Calculated properties

- MgB2O4 [Pbcn]: r2SCAN+rVV10 (remark: without LO-TO splitting) highest zone-center phonon frequency 1608 cm⁻¹
- MgZnO2 [P3m1]: r²SCAN (remark: without LO-TO splitting) highest zone-center phonon frequency 541 cm⁻¹
- gamma-trigermanium tetranitride: r²SCAN (remark: without LO-TO splitting) highest zone-center phonon frequency 853 cm⁻¹ [experiment: highest zone-centre phonon 856 cm⁻¹ (powder, Raman spectroscopy)]
- Al9Si2O19B [Pmn2_1, No. 31]: r2SCAN0 (remark: without LO-TO splitting) highest zone-center phonon frequency 1384 cm⁻¹
- In2SrP2 [P6_3/mmc, No. 194]: HSE (remark: without LO-TO splitting) highest zone-center phonon frequency 287 cm⁻¹
- CdAg2SiTeS3 [Cm, No. 8]: B3LYP (remark: without LO-TO splitting) highest zone-center phonon frequency 476 cm⁻¹
- Rb6Si10O23 [Amm2, No. 38]: r2SCANh (remark: without LO-TO splitting) highest zone-center phonon frequency 1166 cm⁻¹
- strontium zincate [Pnma, No. 62]: r²SCAN (remark: without LO-TO splitting) highest zone-center phonon frequency 652 cm⁻¹
- perovskite calcium metaplumbate: r²SCAN (remark: without LO-TO splitting) highest zone-center phonon frequency 601 cm⁻¹
- Rb2Te5 [C2/m, No. 12]: HSEsol (remark: without LO-TO splitting) highest zone-center phonon frequency 176 cm⁻¹
- LiNbO3-type zinc tin trioxide [R3c, No. 161]: r²SCAN (remark: without LO-TO splitting) highest zone-center phonon frequency 700 cm⁻¹
- CoRa2O3 [Immm, No. 71]: r2SCAN+rVV10 (remark: without LO-TO splitting) highest zone-center phonon frequency 518 cm⁻¹